Formula  Space group  System  Functional  Remark  Result  experiment
tetragonal Fe3Ni2  #123  -  SevenNet-l3i5 (machine-learned potential)  -  formation energy per atom -0.1 eV/atom  -
monoclinic Cd4S3Se  #12  biaxially strained by -1.5% in the (001) plane  PBE+D3  -  D(E) averaged from about 0.2 eV below to about 0.2 eV above EF 0.063 states/eV per atom  -
ZrTiSiGe  Pmm2  -  PET-OMat-S (machine-learned potential)  -  lowest zone-center optical phonon frequency (negative if imaginary) -58.07 cm-1  -
IrPtGe2  Pmn21  -0.8% biaxial strain in the (001) plane  DFT-PBEsol  -  D(E) averaged from about 0.2 eV below to about 0.2 eV above EF 0.147 states/eV per atom; ΔE vs. the undeformed cell 2.070 meV/atom; direction-averaged in-plane stress σip (positive for tension) -2.524 GPa  -
low quartz (silica)  -  -  CHGNet 0.3.0 (machine-learned potential)  -  GH 37.78 GPa; Young's modulus E in the Hill approximation 88.57 GPa; C11 89.59 GPa; C12 8.59 GPa; C13 29.61 GPa; C33 94.43 GPa  shear modulus 29.47 GPa (quartz, single crystal, for shear mode of quartz microbalance plate, not isotropic average), Young's modulus 76 GPa (quartz, single crystal, whisker, tensile along whisker axis), C11 86.6 GPa (α-quartz, single crystal, approximately constant field), C12 7 GPa (experiment quoted from Kushibiki et al.), C13 11.93 GPa (α-quartz), C33 107.2 GPa (alpha quartz, single crystal)
tetragonal LiLaIn6  #123  -  DFT-PBEsol  -  D(E) averaged from about 0.2 eV below to about 0.2 eV above EF 0.496 states/eV per atom; GH 22.60 GPa; Young's modulus E in the Hill approximation 58.89 GPa; C11 73.41 GPa; C12 35.76 GPa; C13 39.63 GPa  -
monoclinic PbSi3C4  #8  -  PET-MAD-S 1.6 (machine-learned potential)  -  lowest zone-center optical phonon frequency (negative if imaginary) 123.6 cm-1  -
MgCdZn2O4  P3m1  -1% biaxial strain in the (0001) plane  DFT (LDA)  doubtful: the gap is so narrow that the bands may be inverted  harmonic mean of the directional hole effective masses 0.366 mₑ  -
TaHfSe4  P2/m  +0.75% shear strain between [010] and [001]  PBE+D3(BJ)  -  average nearest-neighbor distance 2.612 angstrom; smallest first-neighbour distance of selenium 2.603 angstrom; distance from Se to its farthest first-shell neighbor 2.656 angstrom  -
Hf3ZrS5Se3  Cm  -0.5% biaxial strain in the (100) plane  r2SCAN+D3(BJ)  -  distance from Zr to its farthest first-shell neighbor 2.682 angstrom; out-of-plane strain ε⊥ for the (100) orientation 0.224 %  -
CdZn5O6  P3m1  -0.5% biaxial strain in the (0001) plane  MACE-MPA-0 (machine-learned potential)  -  volume per atom 13 A^3/atom  -
orthorhombic Y12Co5Bi  #71  -  DFT-PBE  -  a 9.473 angstrom; unit-cell parameter b 9.522 angstrom; lattice parameter c 9.925 angstrom  -